Simulation summary

In3Ag2Co2Sb3 (P3m1) was studied in DFT (PBEsol), where its cell volume per atom equals 21 Å^3/atom.
Within DFT (PBEsol), CFTS (I-42m, tetragonal) (remark: not the ground state) is found to have a cell volume per atom of 19 Å^3/atom. In experiments on it, the volume is 19.91 Å³/atom (diffraction).
Within DFT-LDA, CS2 (P42/mnm) (at 0.5 GPa) is found to have a cell volume per atom of 22 Å^3/atom.
Sn3PtS2Se6 (P2/m, monoclinic) was studied in HSE06+D3, where its cell volume per atom equals 25 Å^3/atom.
Within PET-OMat-S+D3(BJ) (machine-learned potential), mercuric chloride (Cmc2_1, orthorhombic) is found to have a cell volume per atom of 29 Å^3/atom. In the lab, HgCl2 (Pnma) shows a volume of 27.37 Å³/atom (diffraction).
Nb7Cr (I4/mmm, tetragonal) was studied in HSEsol, where its cell volume per atom equals 17 Å^3/atom.
Within WC, Sn3Pb3STe5 (Cm) is found to have a cell volume per atom of 31 Å^3/atom.
CuAg3C4N4S4 (P1, triclinic) was studied in PET-OMAD-S (machine-learned potential), where its cell volume per atom equals 17 Å^3/atom.